rigid-ion Morse (force field) run on cubic TiSiO4 (titanium orthosilicate) in F-43m, cubic finished: Hill-averaged shear modulus GH = 34.41 GPa, Hill-averaged Young's modulus = 93.36 GPa, highest phonon frequency at q = 0 for the cell used in the calculation = 1057 cm^-1, Poisson's ratio (Voigt–Reuss–Hill average) = 0.357, isotropic aggregate VP = 8.935 km/s, vt (polycrystal) = 4.217 km/s
PBEsol run on monoclinic YNbO4 (yttrium niobate) in P2/c, monoclinic, (0 0 1) facet, film 7.9 angstroms in thickness finished: γ_surf = 0.99 J/m2
PBE run on L12 FeNi3, (1 1 1) facet, film 8.2 angstroms in thickness finished: work function φ = 5.01 eV
PBE run on rhombohedral AlInPSb in R3m, rhombohedral, (11-20) facet, film 4.3 angstroms in thickness finished: electron affinity χ = 3.64 eV
PW91 run on trigonal W2Mo intermetallic in P-3m1, trigonal finished: calculated energy gap = 0.00 eV
PW91 run on GeSc2Te2S2 in I-4m2 (remark: doubtful: it includes the strain energy of another functional's geometry) finished: GeSc2Te4–GeSc2S4 mixing energy (I-4m2 endmembers as reference) = 125.0 meV per atom
PBE run on orthorhombic zirconium titanium niobium nitride (ZrTiNbN3) in Imm2, orthorhombic finished: density of states N(E) averaged over approximately EF ± 0.2 eV = 0.403 states/eV per atom
PET-OMAD-S (machine-learned potential) run on zinc-blende gallium(III) nitride in F-43m, cubic, Si_{Ga}, 1 of 16 replaced finished: substitutional energy = -1.47 eV
PBEsol run on orthorhombic titanium niobium germanide (TiNbGe4) in F222, orthorhombic, neutral V_{Ge} (14-fold site), 36-atom cell, chemical potentials of the pure elements finished: formation energy E_f = 1.50 eV
PBE+D3 run on CsCl-type RbBr in Pm-3m, (110) surface, 14.4 Å film finished: calculated Eg^dir = 3.745 eV [experiment: bulk RbBr (rocksalt, Fm-3m): band gap = 7.4 eV]
PBE run on PdTe2 in Pa-3, (111) surface, 11.4 Å film finished: calculated energy gap = 0.00 eV [experiment: bulk PdTe2 (P-3m1): band gap = 0 eV (a metal, no gap)]
PBEsol run on orthorhombic titanium niobium oxide (TiNbO4) in Cmmm, orthorhombic, (0 1 0) facet, film 13.5 angstroms in thickness finished: density of states N(E) averaged over approximately EF ± 0.2 eV = 0.570 states/eV per atom
PBEsol run on tetragonal Ti5C2N3 in I4/mmm, tetragonal, Hf_{Ti} (next to 2 C and 4 N), with 20% hafnium finished: density of states N(E) averaged over approximately EF ± 0.4 eV = 0.316 states/eV per atom
PBE+rVV10L run on hexagonal cadmium zinc oxide (CdZn2O3) in P63mc, hexagonal, neutral V_{O} (next to 3 Cd and 1 Zn), 48-atom cell, chemical potentials of the pure elements (remark: doubtful: it includes the strain energy of another functional's geometry) finished: formation energy E_f = 1.75 eV
PBE run on orthorhombic tungsten molybdenum oxide (WMoO6) in Pmn21, orthorhombic, two-dimensional crystal, 3 ML (remark: doubtful) finished: E_vac − E_VBM = 7.89 eV
r²SCAN run on TaVC2 in P4/mmm, (110) surface, 6.5 Å film finished: work function φ = 3.70 eV